DFT results

1. InGaBP3 [P63mc, no. 186], -3% biaxial strain in the (0001) plane, other dimensions held: PET-OMAD-S (machine-learned potential) (remark: without LO-TO splitting) maximum zone-center phonon frequency (no LO-TO splitting) 706 1/cm
2. Mn4Pd3Cu [P4/mmm, no. 123]: PET-OMat-S (machine-learned potential) (remark: not the ground state; without LO-TO splitting) maximum zone-center phonon frequency (no LO-TO splitting) 217 1/cm
3. TaRuAs [F-43m, no. 216]: r2SCAN (remark: without LO-TO splitting) maximum zone-center phonon frequency (no LO-TO splitting) 244 1/cm
4. Cu2ZrSTe2 [C2/m]: PBEsol (remark: without LO-TO splitting) maximum zone-center phonon frequency (no LO-TO splitting) 308 1/cm
5. MgCu3B [Amm2]: PBEsol (remark: without LO-TO splitting) maximum zone-center phonon frequency (no LO-TO splitting) 529 1/cm
6. CsYLuF7 [Amm2, no. 38], on the lattice of CsLuScF7: r2SCAN (remark: without LO-TO splitting) maximum zone-center phonon frequency (no LO-TO splitting) 558 1/cm
7. Cd4SbAsBr2 [I-4, no. 82], on the lattice of Cd4SbAsI2: HSE06 (remark: without LO-TO splitting) maximum zone-center phonon frequency (no LO-TO splitting) 218 1/cm
8. SrIn2P2 [R-3m, no. 166]: r2SCAN (remark: without LO-TO splitting) maximum zone-center phonon frequency (no LO-TO splitting) 279 1/cm
9. scheelite-type SrMoO4 [I41/a], +1.5% biaxial strain in the (001) plane, other dimensions held: PBEsol (remark: without LO-TO splitting) maximum zone-center phonon frequency (no LO-TO splitting) 880 1/cm [expt.: unstrained SrMoO4 (I41/a): highest zone-centre phonon 887 cm⁻¹ (powder, Raman)]
10. ordered Cs0.5RbNa1.5Sb [R-3m, no. 166]: MACE-MPA-0 (machine-learned potential) (remark: without LO-TO splitting) maximum zone-center phonon frequency (no LO-TO splitting) 255 1/cm
11. Y3Ru2Ni [P4/mmm, no. 123], +1% biaxial strain in the (110) plane: PBEsol (remark: without LO-TO splitting) maximum zone-center phonon frequency (no LO-TO splitting) 219 1/cm
12. KTaAs2 [I-42d, no. 122], +1.6% biaxial strain in the (001) plane: PBEsol (remark: without LO-TO splitting) maximum zone-center phonon frequency (no LO-TO splitting) 295 1/cm
13. La2Au3Ga [Pmm2, no. 25]: HSE06 (remark: without LO-TO splitting) maximum zone-center phonon frequency (no LO-TO splitting) 196 1/cm
14. ordered Ga0.75Al0.25P0.25As0.75 [R3m, no. 160], at 6 GPa: r2SCAN (remark: without LO-TO splitting) maximum zone-center phonon frequency (no LO-TO splitting) 414 1/cm
15. ordered HgSe0.75Te0.25 [R3m, no. 160]: PET-MAD-S 1.6 (machine-learned potential) (remark: without LO-TO splitting) maximum zone-center phonon frequency (no LO-TO splitting) 174 1/cm
16. MnPb [P213]: HSE06 (remark: without LO-TO splitting) maximum zone-center phonon frequency (no LO-TO splitting) 137 1/cm
17. TiIrPtNi [Pmmm, no. 47]: MACE-MPA-0 (machine-learned potential) (remark: without LO-TO splitting) maximum zone-center phonon frequency (no LO-TO splitting) 229 1/cm
18. PtAg2Zn3 [P4/mmm]: PET-MAD-S 1.6 (machine-learned potential) (remark: without LO-TO splitting) maximum zone-center phonon frequency (no LO-TO splitting) 192 1/cm
19. BaCdGa [P63/mmc, no. 194], on the lattice of BaCdSn: PET-OMAD-S (machine-learned potential) (remark: without LO-TO splitting) maximum zone-center phonon frequency (no LO-TO splitting) 117 1/cm
20. ordered Cd0.5Hg0.5S0.5Te0.5 [Cm, no. 8], +2.4% shear strain between [010] and [001]: Stillinger-Weber (force field) (remark: without LO-TO splitting) maximum zone-center phonon frequency (no LO-TO splitting) 344 1/cm
21. ordered PbSe0.5Te0.5 [P-3m1, no. 164]: PBEsol (remark: without LO-TO splitting) maximum zone-center phonon frequency (no LO-TO splitting) 124 1/cm
22. BNbO4 [I-4, no. 82]: HSEsol (remark: without LO-TO splitting) maximum zone-center phonon frequency (no LO-TO splitting) 1169 1/cm
23. ZrGa2 [P6/mmm, no. 191]: PBEsol (remark: without LO-TO splitting) maximum zone-center phonon frequency (no LO-TO splitting) 299 1/cm
24. NaCaLuH6 [P-6, no. 174], at 10 GPa: PBEsol+D3(BJ) (remark: without LO-TO splitting) maximum zone-center phonon frequency (no LO-TO splitting) 1425 1/cm
25. Ba4Zr3PbO12 [Im-3m, no. 229], +0.8% uniaxial strain along [111]: SevenNet-l3i5 (machine-learned potential) (remark: without LO-TO splitting) maximum zone-center phonon frequency (no LO-TO splitting) 731 1/cm
26. NiAs-type IrSn, +1.5% biaxial strain in the (11-20) plane: HSE06 (remark: without LO-TO splitting) maximum zone-center phonon frequency (no LO-TO splitting) 173 1/cm
27. MnPd2Sn [Fm-3m]: optPBE-vdW (remark: without LO-TO splitting) maximum zone-center phonon frequency (no LO-TO splitting) 166 1/cm
28. Ga2AlBP4 [P3m1, no. 156], +3% biaxial strain in the (10-10) plane, other dimensions held: r2SCAN (remark: without LO-TO splitting) maximum zone-center phonon frequency (no LO-TO splitting) 652 1/cm
29. Ba3B2Ti3O12 [P-62m], -0.8% biaxial strain in the (0001) plane: r2SCAN (remark: without LO-TO splitting) maximum zone-center phonon frequency (no LO-TO splitting) 1346 1/cm
30. cubic Laves phase TaCr2, +1% uniaxial strain along [111]: r2SCAN (remark: without LO-TO splitting) maximum zone-center phonon frequency (no LO-TO splitting) 414 1/cm
31. rocksalt InTe: BEEF-vdW (remark: without LO-TO splitting) maximum zone-center phonon frequency (no LO-TO splitting) 69 1/cm
32. BiSb3Se4Te2 [Pm, no. 6]: r²SCAN+D3(BJ) (remark: without LO-TO splitting) maximum zone-center phonon frequency (no LO-TO splitting) 192 1/cm